Computed values

With PBE+rVV10L, we obtain for NbWTa2Ge8 [No. 47] a density of states within about 0.4 eV of the Fermi energy of 0.297 states/eV per atom.
Calculations on SnSi5Ge6 [No. 115] (applied [110]–[001] shear of +1.12%) with GFN1-xTB (tight binding) (remark: doubtful: the gap is so narrow that the bands may be inverted) yield an average electron effective mass of 0.35 mₑ.
Calculations on K3Mn2CoF9 [No. 2] with PBE+U yield an a-axis lattice constant of 5.999 Å, a cell length b of 6.009 Å and a c-axis length of 14.76 Å.
Calculations on Mo6NiRh [No. 200] (under biaxial strain of -1% in the (110) plane) with DFT-LDA yield a density of states within about 0.2 eV of the Fermi energy of 1.229 states/eV per atom.
Calculations on TiCoAl2 [R3m] with PET-OMat-S (machine-learned potential) yield a G_Hill of 19.59 GPa, a Young's modulus (Voigt–Reuss–Hill average) of 55.31 GPa, a C11 of 117.2 GPa, a C12 of 93.86 GPa, a C13 of 81.57 GPa and a C33 of 218.8 GPa.
Calculations on InAlO3 [No. 74] with MACE-MPA-0 (machine-learned potential) (remark: without LO-TO splitting) yield a highest phonon wavenumber at q = 0 (without LO–TO splitting) of 677 1/cm.
Calculations on ZrNbCN [No. 156] with DFT (PBEsol) yield a volume per atom of 11.5 Å³ per atom.
Calculations on ZrWGe2 [No. 187] with DFT (PBE) (remark: doubtful: the cell is unstable against strain in DFT) yield a C11 of 144.8 GPa, a C12 of 167.8 GPa, a C13 of 108.7 GPa, a C33 of 169.2 GPa and a C44 of 83.08 GPa.
With rSCAN, we obtain for CsCl-type TlI [Pm-3m] a volume per atom of 38.2 Å³ per atom. Measurements on it find a volume of 36.99 Å³/atom (diffraction).
Calculations on TiWN [No. 8] with DFT (r2SCAN) yield a density of states within about 0.2 eV of the Fermi energy of 0.339 states/eV per atom.
Calculations on HfZr2NbN4 [No. 65] (under biaxial strain of +0.75% in the (001) plane) with PET-OMAD-S (machine-learned potential) yield a strain-induced change in total energy of 1.926 meV per atom and a mean in-plane stress (negative in compression) of 3.559 GPa.
With revPBE, we obtain for a sheet of NbMoSe4 a work function of 5.39 eV.
With DFT (PBEsol), we obtain for HgBi2TiO6 [No. 99] (pressurized to 4 GPa) a calculated minimum vertical band gap of 2.019 eV.
With hybrid DFT (HSE06), we obtain for AlCl3 [C2/m] (+1% biaxial strain in the (001) plane) a calculated minimum vertical band gap of 6.667 eV.
Calculations on hexagonal-diamond Ge with DFT-LDA (remark: doubtful) yield a G_Hill of 51.49 GPa, a Young's modulus (Voigt–Reuss–Hill average) of 125.1 GPa, a Hill-averaged Poisson ratio of 0.215, a HV (empirical estimate) of 7.775 GPa, a longitudinal sound velocity vl (polycrystalline) of 5.064 km/s and a vt (polycrystal) of 3.052 km/s. In the lab, Ge (Fd-3m) shows a shear modulus of 54.6 GPa, a Young's modulus of 133 GPa (polycrystal, 298 K), a Poisson's ratio of 0.28, a longitudinal speed of sound of 5400 m/s and a transverse speed of sound of 3.1 km/s (293 K). In the lab, Ge (diamond, Fd-3m) shows a Knoop hardness of 800 kgf/mm² (298 K).
Calculations on ReSSe [No. 160] with PBE+D3(BJ) yield a density of states within about 0.2 eV of the Fermi energy of 0.680 states/eV per atom and a mean Fermi velocity ⟨vF⟩ of 3.570 10⁵ m/s.